Computed values

| Compound | Space group | Case | Method | Remark | Result | experiment |
|---|---|---|---|---|---|---|
| TaRu6N7 | R-3 | - | r²SCAN | - | theoretical band gap E$_{g}$ 0.00 eV | - |
| B$_{2}$SbAs | P$\bar{4}$m2 | - | PBEsol+D3(BJ) | - | atomic volume 15.2 Å³/atom | - |
| Mn2AgTe4 | Fd-3m | - | PET-OMat-S (machine-learned potential) | without LO-TO splitting | top zone-centre optical mode 212 1/cm | - |
| MgZnSe2 | Cm | +0.8% biaxial strain in the (100) plane | r²SCAN | - | theoretical band gap E$_{g}$ 2.52 eV | - |
| IrCuAl | Fmmm | - | MACE-MPA-0 (machine-learned potential) | - | lowest optical phonon frequency at Γ (imaginary shown as negative) -140.1 1/cm | - |
| hexagonal tungsten vanadium sulfide WVS4 | P-6m2 | - | PBE+D3(BJ) | - | density of states N(E) averaged over approximately E$_{F}$ ± 0.2 eV 0.312 states/eV per atom; spin polarization ratio near the Fermi energy -36.20 %; largest single-site spin moment (m$_{max}$) 0.678 μB | - |
| BiRuO$_{3}$ | R3m | - | PBE | - | unit-cell parameter a 5.780 Å; lattice constant c 6.982 Å; mass density 8.830 g cm⁻³; ⟨d$_{NN}$⟩ 2.065 Å | - |
| GdNi$_{3}$B | Pm$\bar{3}$m | - | MACE-MPA-0 (machine-learned potential) | - | bulk modulus B$_{0}$ 132 GPa | - |
| LiSr4Mg | I422 | - | MACE-MPA-0 (machine-learned potential) | - | heat of formation -0.01 eV per atom | - |
| SnTe2 | - | sheet | PBE | - | workfunction 5.22 eV | - |
| Ba$_{2}$FeNbO$_{6}$ | Amm2 | -1.6% (001) biaxial strain | PBE | - | unit-cell parameter a 8.287 Å; unit cell dimension b 5.615 Å; lattice constant c 5.754 Å; mass density 6.443 g cm⁻³; ⟨d$_{NN}$⟩ 2.147 Å; shortest Nb–X distance (X in the first shell) 1.965 Å | - |
| Sn$_{2}$HfGeN$_{4}$ | Cm | uniaxial ε_[100] = +2.25%, ε$_{⊥}$ = 0 | PET-OMat-S (machine-learned potential) | - | strain energy E$_{s}$ 4.120 meV atom⁻¹; uniaxial normal stress (compression negative) 3.559 GPa | - |
| LiAu$_{2}$ | P$\bar{3}$m1 | +2.4% (0001) biaxial strain | PBEsol | doubtful | strain energy E$_{s}$ 16.11 meV atom⁻¹ | - |
| Al$_{2}$O$_{3}$ | R3m | -2% (0001) biaxial strain | PET-OMAD-S (machine-learned potential) | without LO-TO splitting | top zone-centre optical mode 949 1/cm | unstrained Al2O3 (corundum, R-3c): highest zone-centre phonon 751 cm⁻¹ (ceramic, Raman backscattering) |
| AgBi$_{2}$S$_{3}$Br | P2$_{1}$/m | [100] axis strained uniaxially by -1.2% | PBEsol | - | directionally averaged hole effective mass (harmonic mean) 0.607 m_0; strain energy E$_{s}$ 0.521 meV atom⁻¹; uniaxial normal stress (compression negative) -0.533 GPa | - |
| NaLiV2Se4 | P2/m | - | PBEsol | - | density of states N(E) averaged over approximately E$_{F}$ ± 0.2 eV 0.989 states/eV per atom; spin polarization ratio near the Fermi energy 99.56 %; largest single-site spin moment (m$_{max}$) 1.857 μB | - |
| Sr$_{2}$HfTiO$_{6}$ | I4/m | +2% (110) biaxial strain | MACE-MPA-0 (machine-learned potential) | - | strain energy E$_{s}$ 10.77 meV atom⁻¹; ⟨σ$_{∥}$⟩ (tension positive) 6.360 GPa | - |
| ilmenite TiFeO3 | R-3 | - | PBEsol | - | density of states N(E) averaged over approximately E$_{F}$ ± 0.2 eV 0.386 states/eV per atom; spin polarization ratio near the Fermi energy -100 %; largest single-site spin moment (m$_{max}$) 3.350 μB | ordered moment 4 μB (for Fe, approximate, neutron diffraction) |
| LaZn$_{5}$ | P6/mmm | - | PET-OMat-S (machine-learned potential) | - | heat of formation -0.32 eV per atom | formation enthalpy -188 kJ/mol (give or take 0.039, at 298 K, by solution calorimetry in tin) |
| Ti$_{3}$CN | R$\bar{3}$ | in the Zr$_{3}$CN lattice | PBEsol | - | ⟨d$_{NN}$⟩ 2.255 Å; mean bond length between the Ti site and its 4 nearest neighbours 2.279 Å | - |
| B$_{6}$P | R$\bar{3}$m | [0001] axis strained uniaxially by +0.5% | r²SCAN | - | theoretical band gap E$_{g}$ 2.67 eV | unstrained B6P (boron carbide type, R-3m): band gap 3.3 eV (300 K, indirect, E perpendicular to c, optical absorption) |
| NbZrSiO$_{6}$ | P3m1 | - | PBE | - | density of states N(E) averaged over approximately E$_{F}$ ± 0.2 eV 0.641 states/eV per atom | - |
| ZnHg3S3Te | Pmm2 | - | MACE-MPA-0 (machine-learned potential) | without LO-TO splitting | top zone-centre optical mode 204 1/cm | - |
| orthorhombic tridymite (SiO2) | C2221 | -4.5% uniaxial strain along [010], other dimensions held | PBE | doubtful | directionally averaged hole effective mass (harmonic mean) 2.215 m_0 | - |